DFT results

According to PET-MAD-S 1.6 (machine-learned potential), Li2GeS3 [Cc] has a volume of 20.3 Å³/atom.
According to GGA-PBEsol, a thin (100)-oriented layer of Pt$_{2}$NiTe$_{3}$ (approximately 8 Å thick, indexed in the ordered unit cell, with Se on the outermost Te sites) has a mean distance to the nearest neighbour of 2.486 Å, a height between the outermost atoms of 5.698 Å and a distance from a replaced site to the nearest atom of the rest of the film of 2.464 Å.
At the PBEsol+D3(BJ) level, a neutral potassium vacancy defect in cubic KAgGeF$_{6}$ [F-43m] (36-site supercell) (remark: doubtful) shows a net spin moment of the cell of 0.001 μB and a largest spin moment on one atom of 0.000 μB.
According to PBE+D3(BJ), a two-dimensional structure of monoclinic CrNbS$_{4}$ [Cm] (1 layer thick) has a density of states within about 0.2 eV of the Fermi level of 0.397 states/eV per atom, a spin polarisation near the Fermi level of -64.43 % and a largest spin moment on one atom of 0.809 μB.
According to GGA-PBEsol, tantalum on the tungsten site (site 1 of 2) in monoclinic ordered W$_{0.75}$Mo$_{0.25}$Si$_{2}$ [P2/m] (1/6 substitution) has a density of states within about 0.4 eV of the Fermi level of 0.187 states/eV per atom.
At the r2SCAN meta-GGA level, nitrogen on the oxygen site (next to 1 Si) in sillimanite (Al$_{2}$SiO$_{5}$) [Pnma] (1/20 substitution) shows a lattice constant a of 7.697 Å, a lattice constant b of 5.777 Å, a lattice constant c of 7.541 Å, a mean distance from the doped site to its nearest neighbour of 1.708 Å and a change in volume per atom of 1.085 %.
According to PET-OMat-S (machine-learned potential), triclinic Zn$_{4}$Hg$_{5}$S$_{3}$Te$_{6}$ [P1] has a shear modulus (Hill average) of 16.66 GPa, a Young's modulus (Hill average) of 43.96 GPa, a highest zone-centre vibration of the computed cell of 274.3 cm⁻¹, an energy of mixing from Hg3STe2 and Zn3STe2 in the P3m1 structure of 10.09 meV/atom, a Poisson's ratio (Hill average) of 0.320 and a longitudinal speed of sound in a polycrystal of 3.107 km/s.
At the GGA-PBEsol level, the (10-10) surface of Fe2P-type Pt2Ge [P-62m] (5.9 Å film) shows a density of states within about 0.2 eV of the Fermi level of 0.497 states/eV per atom.
According to GGA-PBEsol, neutral nitrogen on the carbon site in tetragonal TiVCN [P4/mmm] (32-atom host supercell, chemical potentials taken from the elemental phases) has a formation energy of -1.59 eV.
At the GGA-PBEsol level, the (110) facet of cubic PdFe$_{3}$ [Fm-3m] (6.2 Å thick) shows a work function of 4.84 eV.
At the r2SCAN meta-GGA level, neutral tungsten on the titanium site (next to 4 Mo, 6 Si and 2 Ti) in orthorhombic ordered TiW$_{0.5}$Mo$_{0.5}$Si$_{2}$ [Pmm2] (32-atom host supercell, chemical potentials taken from the elemental phases) shows a formation energy of 1.36 eV.
According to GGA-PBE, monoclinic Ga$_{2}$ScAs$_{3}$ [Cm] has a density of 4.430 g/cm³, a mean distance to the nearest neighbour of 2.518 Å, a lattice constant a of 15.47 Å, a lattice constant b of 4.128 Å, a lattice constant c of 10.01 Å and a β of the conventional cell of 106.4 °.
According to GGA-PBE, a neutral Bi vacancy in LuBi2O4Cl [P4/mmm] (32-atom cell) has a mean outward shift of the defect site's first shell of neighbours of 0.275 Å and a largest shift of a host atom of 0.287 Å.
According to SevenNet-l3i5 (machine-learned potential), the (11-20) facet of rhombohedral NbSiC$_{2}$ [R3m] (6.4 Å thick) has a surface energy of 1.72 J/m2.
According to SevenNet-l3i5+D3(BJ) (machine-learned potential), rhombohedral ordered Mg$_{0.5}$Zn$_{0.5}$Se [R3m] has a lowest optical phonon at the zone centre (negative if imaginary) of 42.12 cm⁻¹.
At the GGA-PBE level, monoclinic ordered Sc$_{0.875}$In$_{0.125}$N [C2/m] shows a shear modulus (Hill average) of 140.2 GPa and a Young's modulus (Hill average) of 338.7 GPa.
At the r2SCAN meta-GGA level, the (001) facet of orthorhombic S [Cmmm] (12.9 Å thick) (remark: doubtful: it includes the strain energy of another functional's geometry) shows a surface energy of 0.14 J/m2.
According to r2SCAN meta-GGA, hexagonal ordered Hf$_{0.5}$Zr$_{0.5}$Fe$_{2}$ [P-6m2] has a net magnetic moment of 1.16 μB/atom.
According to GGA-PBE, a neutral Ti vacancy in TiW [Cmmm] (32-atom cell) has a mean outward shift of the defect site's first shell of neighbours of -0.134 Å and a largest shift of a host atom of 0.208 Å.
According to GGA-PBE, D023 ZrAl$_{3}$ has a volume of 17.5 Å³/atom. Measurements on it find a volume of 17.34 Å³/atom (diffraction).
At the SCAN level, the (001) facet of monoclinic YNbO$_{4}$ [P2/c] (10.5 Å thick) shows an electron affinity of 3.61 eV.
According to GGA-PBE, a neutral magnesium vacancy defect in trigonal MgCdZnO$_{3}$ [P-3m1] (48-site supercell) has a mean outward shift of the defect site's first shell of neighbours of 0.147 Å and a largest shift of a host atom of 0.172 Å.
At the GGA-PBE level, Mo substituting for W (site 4 of 4) in W4S5Te3 [P3m1] (1 in 12) shows a calculated gap between filled and empty levels of 0.000 eV.
At the r2SCAN meta-GGA level, the neutral oxygen interstitial in tetragonal ordered Ge$_{2.5}$Si$_{0.5}$N$_{4}$ [I-4] (28-site supercell) shows a largest shift of a host atom of 0.594 Å.